Computed values

compound	symmetry	system	theory	remark	work function [eV]	measured
hexagonal AgMgY(10-10) surface	P-62m	19.6 Å film	r2SCAN+SOC	-	3.21	-
YCI	-	sheet	r2SCAN meta-GGA	-	4.41	-
Ba2O6PbSn	-	(100) film, about 9 Å thick, with S for the outermost O	vdW-DF-C09	-	6.39	-
trigonal platinum ditelluride(11-20) surface	P-3m1	10.1 Å film	DFT-LDA	-	5.03	PtTe2 (1T, P-3m1): work function = 4.65 eV (single crystal, (001) face, ultraviolet photoelectron spectroscopy)
orthorhombic IrRh(110) surface	Pmmm	6.7 Å film	MS2	-	5.26	-
LaIrSi3	I4mm	(100) surface, 6.4 Å film	DFT-LDA	-	4.39	-
NbSSe	-	P substituting for Se in a sheet, 25% P	WC	doubtful	6.00	-
WSi2	-	(0001) film, about 9 Å thick	RPBE	-	4.14	-
antifluorite diberyllium boride(111) surface	-	10.6 Å film	DFT (PBE)	-	4.52	-
WMo	Cmmm	(010) surface, 4.5 Å film	DFT (PBE)	-	4.50	-
CuH2	P42/mnm	(100) surface, 12.5 Å film	MS2	-	5.18	-
monoclinic CoFe4(100) surface	C2/m	6.9 Å film	r2SCAN meta-GGA	doubtful	4.55	-